Simulation summary

Calculations on hexagonal CuTa3Se6 in P-62m, no. 189 with r²SCAN yield a largest local moment of 0.17 μB, a spontaneous magnetization of 0.00 T, an absolute DOS spin polarization at EF of 0.0 % and an energetic preference for ferromagnetism over the lowest-lying alternative ordering of -3 meV per magnetic atom.
Experimentally, PdCl2 (orthorhombic, Pnnm) has a density of 4 g/cm³ (291 K). Experimentally, PdCl2 (phase not stated) has a cohesive energy of 2.83 eV per atom (heats of formation). With GGA-PBE, we obtain for orthorhombic PdCl2 (palladium(II) chloride) in Immm, no. 71 a ρ of 3.77 g/cm^3, an energy above the convex hull of competing phases of 478 meV/atom, a cohesion energy of 2.25 eV/atom and a DOS at the Fermi level of 0.83 per eV per atom.
With r²SCAN+U, we obtain for monoclinic Mn3OF5 in C2/m, no. 12 a ρ of 4.07 g/cm^3 and an energy above the convex hull of competing phases of 21 meV/atom.
Calculations on tetragonal Cs2LiAgTe4 in I-4m2, no. 119 with r²SCAN yield a ρ of 5.12 g/cm^3, an energy above the convex hull of competing phases of 43 meV/atom, a cohesion energy of 2.65 eV/atom and a DOS at the Fermi level of 0.44 per eV per atom.
With r²SCAN, we obtain for monoclinic KMo2Cl5F2 in C2, no. 5 a net magnetic moment μ of 0.00 μB per atom.
With r²SCAN, we obtain for rhombohedral Y2RuAl3 in R-3m, no. 166 a volume per atom of 19.1 Å3/atom.
With r²SCAN+U+rVV10, we obtain for tetragonal RbMoBr4 in P4/mmm, no. 123 a net magnetic moment μ of 0.00 μB per atom.
With a learned potential, harmonic, on a structure that the potential relaxed and DFT didn't, we obtain for α-lithium aluminate a lowest Γ-point optical phonon frequency from a machine-learned potential (negative if imaginary) of 265 1/cm, a ML-potential frequency of the top Gamma-point phonon excluding the LO shift of 742 1/cm, a lowest cell-doubling zone-boundary phonon frequency (MLIP, imaginary modes shown as negative) of 113 1/cm, a most negative phonon frequency (MLIP, 0 if no imaginary modes) of 0 1/cm, an upper limit of the phonon spectrum predicted by an ML potential of 889 1/cm and an average phonon frequency from a machine-learning interatomic potential of 468 1/cm.
With HSE, we obtain for monoclinic Na2Ta3Cl9 in C2/m, no. 12 a calculated E_gap of 1.79 eV.
With r²SCAN+rVV10, we obtain for monoclinic K2PtBi2 in P2_1/c, no. 14 a formation enthalpy of -0.42 eV/atom.
Calculations on tetragonal RbLi2SbS4 in I-42m, no. 121 with GGA-PBEsol yield a ρ of 2.98 g/cm^3.
Calculations on orthorhombic Ti2Ni5Pt in Cmcm, no. 63 with r²SCAN yield a ρ of 10.04 g/cm^3, an energy above the convex hull of competing phases of 10 meV/atom, a cohesion energy of 5.35 eV/atom and a DOS at the Fermi level of 0.15 per eV per atom.
Calculations on LiCu2NbSe4 in I-4 with HSE yield a calculated E_gap of 1.34 eV.
With r²SCAN+rVV10, we obtain for half-Heusler LiCdP a ρ of 4.47 g/cm^3, an energy above the convex hull of competing phases of -84 meV/atom and a cohesion energy of 2.72 eV/atom.
As measured, TiC (Fm-3m) has a volume of 10.13 Å³/atom (diffraction). Calculations on TiC in P63/mmc (no spin) with r²SCAN yield a volume per atom of 10.3 Å3/atom.
With r²SCAN+rVV10, we obtain for trigonal KAu3Se2 in P-3m1, no. 164 a net magnetic moment μ of 0.00 μB per atom.
With HSE, we obtain for scheelite-type lutetium arsenate a calculated min. direct gap of 5.87 eV.
Calculations on tetragonal YThFe4Ge4 in P4/mmm, no. 123 with r²SCAN yield a formation enthalpy of -0.45 eV/atom.
With GGA-PBE, we obtain for tetragonal MgZnO2 in I4_1/amd, no. 141 a formation enthalpy of -1.99 eV/atom.
Calculations on orthorhombic IrGe in Pnma, no. 62 with r²SCAN yield a ρ of 14.08 g/cm^3, an energy above the convex hull of competing phases of -15 meV/atom, a cohesion energy of 5.84 eV/atom and a DOS at the Fermi level of 0.51 per eV per atom.
Calculations on hexagonal U4SeS in P-6m2, no. 187 with r²SCAN yield a −ΔE for reaction with Fe(s) of 0.00 eV/atom and a first-stage gravimetric Fe uptake capacity of 0.0 %.
Calculations on tetragonal TiNbRu2As2 in P-4m2, no. 115 with GGA-PBEsol yield a ρ of 8.09 g/cm^3 and a DOS at the Fermi level of 1.08 per eV per atom.
With HSE, we obtain for CuAu-ordered CuAlSe2 in P-4m2 a net magnetic moment μ of 0.00 μB per atom.
With r²SCAN, we obtain for Co7Zn in Fm-3m a net magnetic moment μ of 1.56 μB per atom.
Calculations on monoclinic Rb2TlAuS2 in Cc, no. 9 with r²SCAN+rVV10 yield a formation enthalpy of -0.83 eV/atom.
Calculations on orthorhombic SbN (antimony nitride) in Pmn2_1, no. 31 with r²SCAN+rVV10 yield a calculated E_gap of 1.33 eV.
With r²SCAN, we obtain for CuCo2S3 in Imm2 a formation enthalpy of -0.44 eV/atom.
Calculations on AgErSe2 in R-3m with HSE (remark: 4f levels left out) yield a calculated E_gap of 2.46 eV.
Calculations on orthorhombic AuCl (gold(I) chloride) in Ibam, no. 72 with r²SCAN+D4 yield a net magnetic moment μ of 0.00 μB per atom.
Measurements on CrO2 (P42/mnm) find a bulk modulus of 235 GPa (powder, high-pressure X-ray diffraction). Calculations on monoclinic CrO2 (chromium dioxide) in C2/m, no. 12 with r²SCAN+U yield a B0 of 176 GPa.
In experiments on La2NiO4 (phase not stated), the Curie-Weiss temperature is -500 K (approximate, from high-temperature Curie-Weiss region above 200 K). Calculations on La2NiO4 in I4/mmm (transition: Néel) with r²SCAN fit to orders yield a Weiss constant from a fit to ordered spin states of -874 K, a spin-wave bandwidth (total-energy mapping method) of 196 meV and a spin-wave speed c from a spin model fitted to the energies of magnetic orderings of 74.8 km s⁻¹.
Calculations on tetragonal Th3Ge2 in P4/mbm, no. 127 with r²SCAN yield a B0 of 87 GPa.